Computed values

Compound  Space group  System  measured  Theory  Remark  Result
Co2Ti3Al3  Pmmm  on the lattice of Co2Cu3Al3  -  HSE06  -  density of electronic states g(E) within roughly 0.2 eV on either side of the Fermi level 0.340 states/eV per atom
tetragonal CoFe3Mn  I4mm  -  -  r²SCAN  -  density of electronic states g(E) within roughly 0.2 eV on either side of the Fermi level 0.673 states/eV per atom; spin polarisation near the Fermi level -61.10 %; highest spin magnetic moment among all atomic sites 3.444 Bohr magnetons
tetragonal AlRu5Ti4  P4/mmm  -  -  LDA  -  density of electronic states g(E) within roughly 0.2 eV on either side of the Fermi level 0.278 states/eV per atom
trigonal PbS2Se2W  P-3m1  -  -  r²SCAN  -  density of electronic states g(E) within roughly 0.2 eV on either side of the Fermi level 0.357 states/eV per atom
orthorhombic Cu5Ni  Cmmm  at 2.5 gigapascals  -  HSE06  -  density of electronic states g(E) within roughly 0.2 eV on either side of the Fermi level 0.239 states/eV per atom
monoclinic CHf2N  C2/m  at 4.5 gigapascals  -  LAK  -  density of electronic states g(E) within roughly 0.2 eV on either side of the Fermi level 0.203 states/eV per atom
trigonal Au2Ga2Sn  P3m1  -  -  PBEsol  doubtful  density of electronic states g(E) within roughly 0.2 eV on either side of the Fermi level 0.430 states/eV per atom
NpFe2Si2  I4/mmm  -  -  r²SCAN  doubtful: it relaxed to a cell whose proportions differ from the given one's by over 8%  density of electronic states g(E) within roughly 0.2 eV on either side of the Fermi level 0.493 states/eV per atom; spin polarisation near the Fermi level 30.77 %; highest spin magnetic moment among all atomic sites 3.707 Bohr magnetons
hexagonal Au5La  P6/mmm  at the lattice parameters of PuAu5  -  r²SCAN  -  density of electronic states g(E) within roughly 0.2 eV on either side of the Fermi level 0.485 states/eV per atom; G_VRH 29.78 GPa; VRH-averaged elastic modulus E 82.99 GPa; C11 173.4 GPa; C12 107.5 GPa; C13 103.9 GPa
HfPdAg  I4mm  +1% uniaxial strain along [110]  -  HSE12s  -  density of electronic states g(E) within roughly 0.2 eV on either side of the Fermi level 0.279 states/eV per atom; mean carrier speed at the Fermi energy 6.871 10⁵ m/s
hexagonal Ir3Mo  P63/mmc  -1.5% [1-100] uniaxial strain  -  WC  -  density of electronic states g(E) within roughly 0.2 eV on either side of the Fermi level 0.594 states/eV per atom
tetragonal LaMg2Si2  P4/mmm  -  -  TASK  -  density of electronic states g(E) within roughly 0.2 eV on either side of the Fermi level 0.293 states/eV per atom
Mo2Co3Pt2Ni  I-4m2  -  -  r²SCAN  -  density of electronic states g(E) within roughly 0.2 eV on either side of the Fermi level 0.777 states/eV per atom; spin polarisation near the Fermi level 40.62 %; highest spin magnetic moment among all atomic sites 1.561 Bohr magnetons
CrSi  P213  +3% biaxial strain in the (110) plane  -  vdW-DF2  doubtful: the average over energy may be far from the value at the Fermi level itself, and can even change the other way  density of electronic states g(E) within roughly 0.2 eV on either side of the Fermi level 1.133 states/eV per atom
tetragonal NbNiSi  P4/nmm  -  -  vdW-DF-cx  -  density of electronic states g(E) within roughly 0.2 eV on either side of the Fermi level 0.807 states/eV per atom
orthorhombic CHf3N3Nb  Amm2  -1.5% biaxial strain in (001), no Poisson relaxation  -  PBEsol  -  density of electronic states g(E) within roughly 0.2 eV on either side of the Fermi level 0.287 states/eV per atom; strain energy Es 12.53 meV atom⁻¹; mean in-plane stress σ∥ (positive = tensile) -12.20 GPa
orthorhombic Ag3CoCu4  Pmm2  -  -  PBEsol  -  density of electronic states g(E) within roughly 0.2 eV on either side of the Fermi level 0.666 states/eV per atom; spin polarisation near the Fermi level -62.03 %; highest spin magnetic moment among all atomic sites 1.346 Bohr magnetons
ThSi2-type YSi2  I41/amd  -  -  optB88-vdW  -  density of electronic states g(E) within roughly 0.2 eV on either side of the Fermi level 0.364 states/eV per atom
EuHgPb  P63mc  -  -  r²SCAN  -  density of electronic states g(E) within roughly 0.2 eV on either side of the Fermi level 0.332 states/eV per atom; spin polarisation near the Fermi level 75.10 %; highest spin magnetic moment among all atomic sites 6.564 Bohr magnetons
tetragonal Cu2MnSe4Y  I-42m  -  -  r²SCAN  -  density of electronic states g(E) within roughly 0.2 eV on either side of the Fermi level 0.470 states/eV per atom; spin polarisation near the Fermi level 97.16 %; highest spin magnetic moment among all atomic sites 4.179 Bohr magnetons
hcp Fe  P63/mmc  +1% uniaxial strain along [1-100]  -  HSE06  -  density of electronic states g(E) within roughly 0.2 eV on either side of the Fermi level 0.819 states/eV per atom; mean carrier speed at the Fermi energy 5.154 10⁵ m/s; strain energy Es 1.797 meV atom⁻¹; uniaxial stress (+ tensile, − compressive) 5.685 GPa
trigonal Ba2InLi6  P-3m1  -3% [0001] uniaxial strain  -  r²SCAN+D3(BJ)-ATM  doubtful: the k-mesh, or the interpolation on it, may be too coarse  density of electronic states g(E) within roughly 0.2 eV on either side of the Fermi level 0.614 states/eV per atom
Mo2Rh3  I4/mmm  -  -  r²SCAN  -  density of electronic states g(E) within roughly 0.2 eV on either side of the Fermi level 1.097 states/eV per atom
orthorhombic Hf2NiSi4Ti  Pmm2  -  -  MS-PBEl  -  density of electronic states g(E) within roughly 0.2 eV on either side of the Fermi level 0.432 states/eV per atom
Hf2VS5Te  P3m1  on the lattice of Hf2TaS5Te  -  r²SCAN+rVV10  -  density of electronic states g(E) within roughly 0.2 eV on either side of the Fermi level 0.320 states/eV per atom; spin polarisation near the Fermi level 77.03 %; highest spin magnetic moment among all atomic sites 1.400 Bohr magnetons
Cd2SnS2Te  P3m1  -  -  LDA  -  density of electronic states g(E) within roughly 0.2 eV on either side of the Fermi level 0.123 states/eV per atom
TiSe3  Cmcm  -  -  GFN1-xTB (tight binding)  -  density of electronic states g(E) within roughly 0.2 eV on either side of the Fermi level 0.235 states/eV per atom
VGe2  P6222  +1% biaxial strain in the (0001) plane  -  PBEsol  doubtful: the average over energy may be far from the value at the Fermi level itself, and can even change the other way  density of electronic states g(E) within roughly 0.2 eV on either side of the Fermi level 0.616 states/eV per atom
tetragonal Al2In  I4/mmm  -  -  PBEsol  -  density of electronic states g(E) within roughly 0.2 eV on either side of the Fermi level 0.415 states/eV per atom; mean carrier speed at the Fermi energy 11.74 10⁵ m/s
trigonal Mo5Ti  P-3m1  -  -  rev-vdW-DF2  -  density of electronic states g(E) within roughly 0.2 eV on either side of the Fermi level 0.540 states/eV per atom
L10 FeNi  -  +2.25% [110] uniaxial strain  unstrained FeNi (alloy, Fm-3m): ordered moment = 2.6 μB (for Fe, neutron diffuse scattering)  LDA  -  density of electronic states g(E) within roughly 0.2 eV on either side of the Fermi level 0.813 states/eV per atom; mean carrier speed at the Fermi energy 3.672 10⁵ m/s; spin polarisation near the Fermi level -1.62 %; highest spin magnetic moment among all atomic sites 2.296 Bohr magnetons; strain energy Es 2.451 meV atom⁻¹; uniaxial stress (+ tensile, − compressive) 3.575 GPa
CGaTa2 MAX phase  -  +1.5% [1-100] uniaxial strain  -  r²SCAN  -  density of electronic states g(E) within roughly 0.2 eV on either side of the Fermi level 0.374 states/eV per atom; strain energy Es 2.606 meV atom⁻¹; uniaxial stress (+ tensile, − compressive) 3.710 GPa